At the PW91 level, Ir3MnN in Pm-3m (remark: not the ground state) shows a theoretical band gap of 0.00 eV.

According to GGA-PBE, Cd2TeSe in P4mm has a theoretical band gap of 0.00 eV.

According to GGA-PBEsol, TaVMoO8 in Cm (at 10 GPa) has a theoretical band gap of 1.05 eV.

According to r2SCAN meta-GGA, Rb2Sr8Si3S5 in Fmm2 has a theoretical band gap of 0.00 eV.

According to GGA-PBEsol, NbWSi4 in Amm2 (+2.4% biaxial strain in the (010) plane, other dimensions held) has a theoretical band gap of 0.00 eV.

At the PBEsol+U level, HfZr2TiS8 in P-4m2 shows a theoretical band gap of 0.69 eV.

According to HSE06@PBE, La2SSe2 in P-6m2 (-1.2% biaxial strain in the (10-10) plane) has a theoretical band gap of 1.99 eV.

According to r2SCAN meta-GGA, Ti2CN in Pmm2 (+1.6% uniaxial strain along [010], other dimensions held) has a theoretical band gap of 0.00 eV.

According to HSE06@PBE, Ga3B3N5As in Cm has a theoretical band gap of 1.53 eV.

At the WC level, LiAgIn2S4 in I-4 shows a theoretical band gap of 1.22 eV.

At the GGA-PBEsol level, AlCu in P4/mmm (-2.25% uniaxial strain along [110], other dimensions held) shows a theoretical band gap of 0.00 eV. As measured, unstrained AlCu (body-centered orthorhombic) has a band gap of 0 eV (metallic, no gap).

According to HSE06@PBE, Ge3Si in P-4m2 has a theoretical band gap of 0.86 eV.

At the vdW-DF level, cesium hexaiodotellurate(IV) in Fm-3m shows a theoretical band gap of 1.30 eV. Experimentally, Cs2TeI6 (Fm-3m) has an optical gap of 1.59 eV (approximate, UV-visible diffuse reflectance).

According to HSE06 hybrid DFT, rhombohedral KNbO3 in R3m (-1% biaxial strain in the (0001) plane) has a theoretical band gap of 3.89 eV.

According to HSE06 hybrid DFT, Ge3TiO8 in Cmmm has a theoretical band gap of 1.68 eV.

According to PW91, GaAlO3 in R-3 has a theoretical band gap of 3.77 eV. Experimentally, GaAlO3 (alloy, R-3c) has a band gap of 6.45 eV (film, XPS energy-loss onset).